rhombohedral Mg3ZnSn2O8 (R-3m); DD-r2SCANH+SOC; calculated electronic band gap 4.36 eV
monoclinic MgCd5Te6 (Pm); HSE; calculated electronic band gap 1.77 eV
tetragonal ordered Si0.25Ge0.75O2 (P-4), +1.2% (001) biaxial strain; rev-vdW-DF2; calculated electronic band gap 4.16 eV
monoclinic Mo2GaC (C2/m); HSE; calculated electronic band gap 0.00 eV [observed: Mo2GaC (P63/mmc): band gap 0 eV (a metal, no gap)]
tetragonal SrYGa (I4/mmm); BEEF-vdW; calculated electronic band gap 0.00 eV
monoclinic MgAg2Al2 (C2/m), external pressure of 4.5 GPa; SCAN+rVV10; calculated electronic band gap 0.00 eV
hexagonal BaPdO3 (P63mc), ε_[11-20] = -1.2%, uniaxial; BLYP; calculated electronic band gap 1.43 eV
rhombohedral LaY2Al9 (R-3m); DFT-LDA; calculated electronic band gap 0.00 eV